DFT results

According to SevenNet-l3i5 (machine-learned potential), Ce₃ZrO₈ (Pm3̄m) has a ΔHf of -3.4 eV per atom.
According to GGA-PBEsol, B₂NP (Cm) has a ΔHf of -0.4 eV per atom.
Measurements on NbCo3 (phase not stated) find a formation enthalpy of -14.1 kcal/mol (298 K). At the MACE-MPA-0 (machine-learned potential) level, L12 NbCo₃ (Pm3̄m) shows a ΔHf of -0.1 eV per atom.
According to SevenNet-l3i5 (machine-learned potential), Hf₂TeSO₁₀ (Pmc2₁) has a ΔHf of -2.1 eV per atom.
At the TPSS level, Sn₃Se₂Te (Immm) (remark: doubtful: it includes the strain energy of another functional's geometry) shows a ΔHf of -0.4 eV per atom.
Experiment gives HfTiO4 (orthorhombic alpha-PbO2 type, disordered, Pbcn) a formation enthalpy of -2034 kJ/mol (powder, 298 K, oxide-melt solution calorimetry with tabulated oxide enthalpies). At the GGA-PBE level, ordered Hf₀.₅Ti₀.₅O₂ (P2₁2₁2) (remark: doubtful: it includes the strain energy of another functional's geometry) shows a ΔHf of -3.3 eV per atom.
At the PET-OMat-S (machine-learned potential) level, ordered Hf₀.₅Ti₀.₅Si₂ (F222) shows a ΔHf of -0.5 eV per atom.
At the GGA-PBE level, Fe₂Co₃Ni₃ (P4mm) (remark: doubtful: it includes the strain energy of another functional's geometry) shows a ΔHf of 0.0 eV per atom.
According to optB86b-vdW, AuCuSn2 (P-3m1) (remark: doubtful: it includes the strain energy of another functional's geometry) has a ΔHf of -0.1 eV per atom.
At the PET-OMAD-S (machine-learned potential) level, GeC5Si2 (Cm) shows a ΔHf of 0.3 eV per atom.
At the GGA-PBE level, TlSrI3 (Cmcm) (remark: doubtful: it includes the strain energy of another functional's geometry) shows a ΔHf of -1.4 eV per atom.
At the PET-OMat-S (machine-learned potential) level, RuNiAl₂ (P4/mmm) shows a ΔHf of -0.7 eV per atom.
According to PBE+D3(BJ), ordered Ge₀.₅Si₀.₅O₂ (Cmmm) (remark: doubtful: it includes the strain energy of another functional's geometry) has a ΔHf of -2.2 eV per atom.
According to GGA-PBEsol, Zn6S5Se (P-4m2) has a ΔHf of -0.8 eV per atom.
Measurements on HgS (P3121) find a formation enthalpy of -58.2 kJ/mol (298 K, red form). According to GGA-PBE, HgS (mercury sulfide) (P6₃mc) (remark: doubtful) has a ΔHf of -0.1 eV per atom.
At the r2SCAN+rVV10 level, ordered Sb₂Se₁.₅S₁.₅ (Cm) (remark: doubtful: it includes the strain energy of another functional's geometry) shows a ΔHf of -0.3 eV per atom.
Measurements on PbFCl (P4/nmm) find a formation enthalpy of -534.7 kJ/mol (298 K). According to RPBE, matlockite (PbFCl) (P4/nmm) has a ΔHf of -1.9 eV per atom.
At the r2SCAN+rVV10 level, a free-standing 2D crystal of ordered WTe₁.₅S₀.₅ (Cm) (1L nanosheet) shows a ΔHf of -0.2 eV per atom.
According to GGA-PBE, Sr₃SnHf₂O₉ (Cmmm) (remark: doubtful: it includes the strain energy of another functional's geometry) has a ΔHf of -2.9 eV per atom.
According to PET-OMAD-S+D3(BJ) (machine-learned potential), a free-standing 2D crystal of ordered MoS₀.₅Se₁.₅ (Pmn2₁) (1L nanosheet) has a ΔHf of -0.6 eV per atom.
According to GGA-PBE, rock-salt ScBi (Fm-3m) (remark: doubtful: it includes the strain energy of another functional's geometry) has a ΔHf of -0.7 eV per atom.
According to GGA-PBEsol, KFeCl₃ (Pnma) has a ΔHf of -1.2 eV per atom.
At the GGA-PBE level, Sr₂InSbN₄ (C2/m) shows a ΔHf of -0.1 eV per atom.
According to GGA-PBE, YSc₃InN₅ (I4mm) (remark: doubtful: it includes the strain energy of another functional's geometry) has a ΔHf of -1.4 eV per atom.